Simulation summary

Formula & Symmetry & lab value & Functional & Cell volume per atom [Å³/atom] \\
\hline
Al₂SiO₅ & Cmcm, no. 63 & Al2SiO5 (P-1): volume 9.19 Å³/atom (diffraction) & DFT-PBEsol & 9.2 \\